Computed values

With r2SCAN+rVV10, we obtain for ZnNiSb2S5 (Cm) a cell volume per atom of 22.0 Å3/atom.
Calculations on Mn2GeO4 (Pnma) with r2SCAN+U yield a bulk modulus of 121 GPa. When it is measured, the bulk modulus is 123 GPa (olivine, powder, 300 K, high-pressure synchrotron x-ray diffraction).
Calculations on Zr3Cd2B4 (R3m) with r2SCAN yield a rigidity modulus of 73.2 GPa and a modulus of elasticity in tension of 186 GPa.
Calculations on SeO2 (Cmce) with r2SCAN+rVV10 yield a ΔHf of -0.70 eV/atom. Experiment gives SeO2 (P42/mbc) a formation enthalpy of -225.1 kJ/mol (298 K).